Task: estimate the DFT (PBEsol) result for D022 NbAl3 in I4/mmm.
Answer: lattice parameter a 3.823 Å, unit-cell edge length c 8.568 Å, calculated density 4.611 g/cm^3 and average distance from each atom to its closest neighbor 2.703 Å
When NbAl3 (I4/mmm) is measured, a = 3.841, c = 8.641 Å. When NbAl3 (DO22, I4/mmm) is measured, the density is 4.5 g/cm³ (approximate).

Task: estimate the PET-OMat-S (machine-learned potential) result for antiperovskite Co3SnC in Pm-3m, #221 ((001) plane strained biaxially by +2.4%).
Answer: average volume per atom 11.6 Å^3/atom

Task: estimate the PET-OMat-S (machine-learned potential) result for orthorhombic Mn1 Ni1 Pd1 Pt1 in Pmmm, #47.
Answer: enthalpy of formation -0.25 eV/atom

Q: What does DFT (r2SCAN) give for GdNiSb in F-43m?
A: The lowest optical phonon frequency at Γ (imaginary shown as negative) is 156.1 cm^-1.

Q: What does HSE06@PBE give for hexagonal Mg1 Se2 Zn1 in P63mc, #186?
A: The calculated minimum direct band gap is 2.480 eV.

Task: estimate the PET-MAD-S 1.6 (machine-learned potential) result for orthorhombic Nb1 O6 Zr2 in Immm, #71 ((001) plane strained biaxially by -2.4%).
Answer: average volume per atom 10.4 Å^3/atom

Q: What does HSE06@PBE give for rhombohedral lead fluosilicate in R-3, #148 (+1% biaxial strain parallel to (10-10), zero out-of-plane strain)?
A: The calculated Eg is 7.34 eV.

Q: What does PET-MAD-S 1.6 (machine-learned potential) give for trigonal C3 Ge2 Pb5 in P3m1, #156?
A: The enthalpy of formation is 1.08 eV/atom.

Task: estimate the Stillinger-Weber (force field) result for trigonal Cd2 Se1 Te2 Zn1 in P3m1, #156 ((10-10) plane strained biaxially by -0.8%).
Answer: average volume per atom 29.5 Å^3/atom

Q: What does PBEsol+D3(BJ) give for tetragonal tin monophosphide in I4mm, #107?
A: The calculated Eg is 0.00 eV.

Task: estimate the GFN1-xTB (tight binding) result for β-trisilicon tetranitride in P63/m, #176 ((0001) plane strained biaxially by +1.2%).
Answer: E_strain 4.150 meV/atom and average in-plane stress (tensile positive) 4.821 GPa

Task: estimate the DFT (r2SCAN) result for FeVO4 in F222.
Answer: calculated Eg 0.00 eV
Measurements on FeVO4 (phase I, P-1) find a band gap of 2.1 eV.

Q: What does DFT (PBE) give for rock-salt hafnium mononitride in Fm-3m, #225 ((001) plane strained biaxially by +2.25%)?
A: The average volume per atom is 12.2 Å^3/atom.
In experiments on unstrained HfN (Fm-3m), the volume is 11.53 Å³/atom (diffraction).

Task: estimate the PBE+D3(BJ) result for monoclinic Mo1 S3 Se1 W1 in Cm, #8 ((100) plane strained biaxially by -1%).
Answer: maximum first-shell W–neighbour separation r_max 2.522 Å and out-of-plane strain ε⊥ for the (100) orientation 0.355 %

Task: estimate the PET-OMat-S (machine-learned potential) result for tetragonal Na1 Sb1 in P4/mmm, #123 ((001) plane strained biaxially by -1%).
Answer: average volume per atom 26.0 Å^3/atom
Measurements on unstrained Na1 Sb1 (P21/c) find a volume of 29.80 Å³/atom (diffraction).

Task: estimate the HSEsol result for trigonal Hf1 S6 Zr2 in P-3m1, #164 (-4.5% biaxial strain parallel to (0001), zero out-of-plane strain).
Answer: calculated Eg 0.00 eV